DFT results

Te in C2 was studied in r2SCAN+D3(BJ), where its calculated band gap equals 0.30 eV. As measured, Te (hexagonal, P3121) has a band gap of 0.33 eV.
The Cd_In defect in InSi2TaO8 in I-4m2, no. 119 (1 in every 4 substituted) was studied in PBEsol (remark: doubtful), where its net spin moment of the cell equals 0.000 μB and its largest spin moment on one atom equals 0.000 μB.
Within revPBE, the (100) surface of AuCuSn2 in Pnnm, no. 58 (slab thickness = 10.5 Å) (remark: doubtful: it includes the strain energy of another functional's geometry) is found to have a surface energy of 0.72 J/m².
The (11-20) surface of Pb3CdTe4 in R-3m, no. 166 (slab thickness = 6.7 Å) was studied in PBE (remark: doubtful: it includes the strain energy of another functional's geometry), where its surface energy equals 0.35 J/m².
BaSr2ZrTi2O9 in P-3m1 was studied in rigid-ion Morse (force field), where its shear modulus (Hill average) equals 90.79 GPa, its Young's modulus (Hill average) equals 230.9 GPa, its elastic constant C11 equals 297.5 GPa, its elastic constant C12 equals 110.6 GPa, its elastic constant C13 equals 99.36 GPa and its elastic constant C33 equals 304.0 GPa.
The (11-20) surface of ordered Hg0.4Zn0.6S in R3m, no. 160 (slab thickness = 7.8 Å) was studied in PBEsol, where its surface energy equals 0.30 J/m².
Within PBEsol, the (001) surface of Ru2GeSi in P21 (4.8 Å film) is found to have a mean distance to the nearest neighbour of 2.428 Å, a distance between the film's outermost nuclei of 3.676 Å and a shortest distance between two atoms of 2.373 Å.
Within PBEsol, PtHgSi2 in P-3m1, no. 164 is found to have a density of states within about 0.4 eV of the Fermi level of 0.383 states/eV per atom.
Within PBE, the (001) surface of pyrite-type palladium diselenide (slab thickness = 12.4 Å) (remark: doubtful) is found to have a density of states within about 0.2 eV of the Fermi level of 0.478 states/eV per atom.
The Bi_W defect in ordered W0.5Mo0.5STe in P-6m2, no. 187 (1 in every 4 substituted) was studied in rev-vdW-DF2, where its lattice constant a equals 3.456 Å, its lattice constant c equals 13.03 Å, its mean distance from the doped site to its 6 nearest neighbours equals 2.706 Å and its change in volume per atom equals 5.100 %.
Within r²SCAN, the neutral O_i defect in ordered Ti0.5Zr0.5SSe in P-3m1, no. 164 (simulation box of 24 atoms) is found to have a density of states within about 0.4 eV of the Fermi level of 0.340 states/eV per atom.
Within PBEsol, a neutral Cr vacancy in CaCrF4 in I4/mcm (24-atom cell, from the pure elements) is found to have a formation energy of 0.62 eV.
Within PBEsol+D3(BJ), a two-dimensional (2D) nanosheet of BiSb3Se2Te4 in Cm, no. 8 (2L) is found to have an ionization energy of 4.89 eV.
Within rev-vdW-DF2, ZnPS3 in C2/m is found to have a calculated widest gap near the Fermi level of 1.916 eV and a calculated gap between filled and empty levels of 1.916 eV. Measurements on it find an optical gap of 3.3 eV (taking the gap as direct, at room temperature, from a Tauc plot of absorption, on a single crystal).
The Se_N defect in 3C-aluminium nitride (1 in every 27 substituted) was studied in PBE, where its lattice constant a equals 4.448 Å, its mean distance from the doped site to its 4 nearest neighbours equals 2.288 Å and its change in volume per atom equals 3.063 %.
The Sn_Sc defect (next to 4 As and 2 Se) in Sc2ZrAs2Se2 in Pmmm, no. 47 (12.5% Sn doping, +4.5% biaxial strain in the (010) plane ({001} in the parent tetragonal cell)) was studied in PBEsol, where its lattice constant a equals 5.329 Å, its lattice constant b equals 5.576 Å, its lattice constant c equals 5.607 Å, its mean distance from the doped site to its 6 nearest neighbours equals 2.827 Å and its change in volume per atom equals 0.828 %.